CsKNbSe2S (C2/m) / r2SCAN+rVV10 / electric field gradient V<sub>zz</sub> at Cs: 2.27 ×10²¹ V/m² / asymmetry parameter of the electric field gradient at Cs: 0.15 / absolute value of the nuclear quadrupole coupling constant of cesium: 0.188 MHz / Cs NQR frequency ν<sub>NQR</sub> (highest line): 0.040 MHz / electric field gradient V<sub>zz</sub> at K: -0.63 ×10²¹ V/m² / asymmetry parameter of the electric field gradient at K: 0.33
Li4Tb3DyTe8 (R-3m) / r2SCAN+rVV10 / mean atomic volume: 28 Å^3/atom
AgMg<sub>3</sub>Ca<sub>6</sub> (P2<sub>1</sub>/m) / r²SCAN / nearest-neighbour Ca–Ag distance: 3.07 Å / d<sub>NN</sub>(Mg–Mg): 3.20 Å / nearest-neighbour Ca–Mg distance: 3.30 Å
CaTlAsCl<sub>6</sub> (P312) / r2SCAN+rVV10 / electron mass m* in the basal (ab) plane: 1.7 mₑ / electron mass parallel to the c-axis: 0.86 mₑ
ZnNb (P4/mmm) / r²SCAN / reflectance (λ = 450 nm): 55 % / reflectance (λ = 550 nm): 50 % / reflectance (λ = 633 nm): 49 % / reflectance (λ = 650 nm): 49 %
GaZnSc (P6<sub>3</sub>/mmc) / r²SCAN / electric field gradient V<sub>zz</sub> at Sc: -2.21 ×10²¹ V/m² / asymmetry parameter of the electric field gradient at Sc: 0.00 / absolute value of the nuclear quadrupole coupling constant of scandium: 11.8 MHz / Sc NQR frequency ν<sub>NQR</sub> (highest line): 2.52 MHz / electric field gradient V<sub>zz</sub> at Zn: 5.55 ×10²¹ V/m² / asymmetry parameter of the electric field gradient at Zn: 0.00
NiB<sub>4</sub> (Cm) / r²SCAN / hyperbolic window width: 0.00 eV / average interband contribution to Im(ε) in the 800–2500 nm range: 27
ZrS3 (Cmcm) / r2SCAN+rVV10 / hole DOS mass m<sub>dh</sub>: 2.9 mₑ / effective valence band density of states (300 K): 1.2e+20 cm⁻³ / VB1–VB2 splitting: 0.06 eV
Cu<sub>2</sub>YbLa<sub>3</sub>O<sub>8</sub> (P4mm) / r2SCAN+U / avg. Bader vol. (La): 17.6 Å3 / avg. Bader vol. (Yb): 12.4 Å3 / avg. Bader vol. (Cu): 12.0 Å3 / avg. Bader vol. (O): 12.8 Å3
Ru<sub>2</sub>CaRbO<sub>8</sub> (P-3m1) / r²SCAN / (ρλ)_max (worst transport axis): 195 ×10⁻¹⁶ Ω m² / spin polarization of the current: 100 %
Sc<sub>5</sub>Si<sub>2</sub>Sb (I4/mcm) / r²SCAN / electric field gradient V<sub>zz</sub> at Si: 2.80 ×10²¹ V/m² / asymmetry parameter of the electric field gradient at Si: 0.23 / electric field gradient V<sub>zz</sub> at Sb: 5.41 ×10²¹ V/m² / asymmetry parameter of the electric field gradient at Sb: 0.00 / absolute value of the nuclear quadrupole coupling constant of antimony: 71.0 MHz / Sb NQR frequency ν<sub>NQR</sub> (highest line): 21.3 MHz
Rh<sub>3</sub>HfY<sub>2</sub> (P-3m1) / r²SCAN / modulus of elasticity in shear: 32.3 GPa / elastic modulus: 89.8 GPa / Poisson's ratio: 0.39 / density: 9.69 g/cc / bulk modulus: 135 GPa / universal anisotropy index A^U: 0.59
Heusler TiCo<sub>2</sub>Si / r²SCAN (remark: metallic, and in good metals electrons carry most of the heat) / Pugh's ratio B/G: 1.86 / longitudinal sound velocity: 7.37 km s⁻¹ / v<sub>t</sub>: 4.12 km s⁻¹ / average sound velocity: 4.59 km s⁻¹ / Debye temperature θ<sub>D</sub>: 603 K / minimal lattice thermal conductivity (k<sub>min</sub>): 1.7 W m⁻¹ K⁻¹
FeIn2Te4 (I-42m) / r2SCAN+rVV10 / average QTAIM charge of Fe: 0.73 e / average QTAIM charge of In: 0.80 e / average QTAIM charge of Te: -0.58 e
RhSBr (F-43m) / r²SCAN / computed bandgap energy: 1.1 eV
In<sub>2</sub>Se<sub>3</sub> (R-3) / r2SCAN+rVV10 / first-order pressure coefficient of the electronic gap: 115 meV/GPa / computed volume deformation potential of the band gap a<sub>V</sub>: -5.52 eV / computed hydrostatic deformation potential of the lowest direct gap (dE/d ln V): -5.76 eV / bulk modulus: 48.1 GPa [experiment: In2Se3 (beta' (monoclinic, layered), C2/m): bulk modulus = 41.7 GPa (powder, synchrotron XRD in diamond anvil cell)]